## lithium hexafluorohafnate [P-31m], at 3 GPa
PBEsol results
remark: without LO-TO splitting
maximum zone-center phonon frequency (no LO-TO splitting): 596 cm^-1

## CsAlS<sub>2</sub> [C2/c]
r2SCAN results
volume per atom: 31.3 Å3/atom

## Ca<sub>2</sub>AlGaN<sub>2</sub> [Ima2]
PBEsol results
remark: doubtful
electronic density of states near the Fermi level (within about 0.4 eV): 0.166 states/eV per atom

## CsCo2Se2 [I4/mmm]
r2SCAN results
electronic density of states near the Fermi level (within about 0.2 eV): 0.561 states/eV per atom
spin polarization near the Fermi level: -66.38 %
max. atomic spin moment m<sub>s</sub>: 2.236 Bohr magnetons
expt.: ordered moment = 0.772 μB (single crystal, for Co, 10 K, single-crystal neutron diffraction)

## Ca<sub>8</sub>Pt [Fm-3m]
SG4 results
wavenumber of the lowest-lying optical phonon at the Brillouin zone centre (negative if imaginary): 64.55 cm^-1

## CoCu5Al4 [P3m1]
HISS results
remark: doubtful: the run may have ended in a false, metastable or unconverged electronic or spin state
volume per atom: 13.6 Å3/atom

## Li2SnF6 [P321], +1% biaxial strain in the (10-10) plane
HSE06 results
calculated minimum vertical band gap: 7.988 eV
strain energy: 0.437 meV/atom
average in-plane stress (σ<sub>xx</sub> + σ<sub>yy</sub>)/2 (tensile > 0): 0.581 GPa

## CaLiGa<sub>3</sub> [I-4m2]
r2SCAN results
formation energy per atom: -0.48 eV atom⁻¹

## 3C-SiC [F-43m]
PBEsol results
calculated minimum vertical band gap: 4.459 eV
expt.: smallest direct gap = 6.0 eV (3C, 298 K)

## Ti<sub>7</sub>W<sub>6</sub> [R-3m]
r2SCAN results
volume per atom: 17.0 Å3/atom

## CrPd<sub>9</sub>Ag<sub>2</sub> [P4/mmm], spins alternating (100) planes
PBEsol results
electronic density of states near the Fermi level (within about 0.4 eV): 1.139 states/eV per atom
max. atomic spin moment m<sub>s</sub>: 2.750 Bohr magnetons
energy difference ΔE relative to the ferromagnetically initialised solution: -6.09 meV per Cr atom

## ZrAgGe2 [P4/nmm]
HSE06 results
wavenumber of the lowest-lying optical phonon at the Brillouin zone centre (negative if imaginary): 76.63 cm^-1

## FePt2Ni [P4/mmm]
r²SCAN-L results
volume per atom: 13.7 Å3/atom

## carbon diselenide [Pa-3]
evGW0@r²SCAN results
calculated electronic band gap: 4.69 eV

## magnesium metastannate [P4/mbm]
PBEsol results
50th-percentile optical transition energy: 8.102 eV

## SrMg<sub>2</sub>Ta<sub>2</sub>O<sub>8</sub> [R3m]
optB88-vdW+U results
calculated minimum vertical band gap: 3.539 eV

## Rb3ReH6 [Fm-3m]
PET-OMat-S (machine-learned potential) results
longitudinal wave velocity of the polycrystalline aggregate: 3.038 km/s
shear sound speed (polycrystalline): 1.632 km/s
Debye temperature from elastic constants: 206.7 K

## Ru<sub>2</sub>Cu<sub>7</sub> [Immm]
MACE-MPA-0 (machine-learned potential) results
volume per atom: 12.6 Å3/atom

## Sc4Pd2AgIn [R-3m]
PET-OMat-S (machine-learned potential) results
G<sub>VRH</sub>: 25.05 GPa
polycrystalline Young's modulus (Hill): 68.65 GPa
elastic modulus C<sub>11</sub>: 125.7 GPa
elastic modulus C<sub>12</sub>: 75.49 GPa
elastic modulus C<sub>13</sub>: 63.80 GPa
elastic modulus C<sub>33</sub>: 136.7 GPa

## CsNa<sub>2</sub>As [R3m]
AM05 results
remark: doubtful: the gap is so narrow that the bands may be crossed or inverted
calculated minimum vertical band gap: 0.111 eV

## Fe2GaC [P-6m2], -3% biaxial strain in the (10-10) plane, other dimensions held
PBEsol results
net magnetization: 0.00 μB/atom

## ZrZn<sub>2</sub>Sb [I-4m2]
PBEsol results
lattice parameter a: 3.976 Å
lattice constant c: 9.173 Å
ρ: 7.873 g/cm³
avg. NN distance r<sub>NN</sub>: 2.811 Å

## AgNaVF6 [F-43m]
HSE06 results
max. atomic spin moment m<sub>s</sub>: 1.020 Bohr magnetons

## Mg<sub>2</sub>Cd<sub>2</sub>ZnS<sub>5</sub> [R3m]
r2SCAN results
remark: doubtful
directional harmonic mean hole mass ⟨1/m<sub>h</sub>*⟩⁻¹: 0.833 m0

## alpha-diplatinum silicide
r2SCAN results
elastic modulus C<sub>13</sub>: 186.6 GPa
elastic modulus C<sub>33</sub>: 262.2 GPa
elastic modulus C<sub>44</sub>: 62.75 GPa
Poisson's ratio ν<sub>H</sub> in the Hill approximation: 0.360
longitudinal wave velocity of the polycrystalline aggregate: 4.636 km/s
shear sound speed (polycrystalline): 2.165 km/s

## lithium pertechnetate [Cmcm], on the lattice of LiMnO4
HSE06 results
avg. NN distance r<sub>NN</sub>: 1.744 Å
Tc-site bond length averaged over the 4 nearest neighbours: 1.689 Å

## Ni<sub>5</sub>MgAs [P4/mmm]
PBEsol results
volume per atom: 12.2 Å3/atom

## YVNO [P4/mmm]
PBEsol results
max. atomic spin moment m<sub>s</sub>: 2.123 Bohr magnetons

## Y<sub>4</sub>BSeS<sub>2</sub> [Imma], Imma order with 62% unlike pairs
HSE06 results
electronic density of states near the Fermi level (within about 0.4 eV): 0.271 states/eV per atom

## Ba<sub>2</sub>Pd<sub>3</sub>O<sub>5</sub> [Cmmm], at 10 GPa
MACE-MPA-0 (machine-learned potential) results
volume per atom: 15.0 Å3/atom

## AgTeS2 [Pmn21], +1% biaxial strain in the (010) plane
HISS+SOC results
electronic density of states near the Fermi level (within about 0.2 eV): 0.120 states/eV per atom

## vanadium digermanide [P6<sub>2</sub>22]
LDA results
electronic density of states near the Fermi level (within about 0.2 eV): 0.628 states/eV per atom
energy relative to the MoSi<sub>2</sub>-type phase: -45.14 meV/atom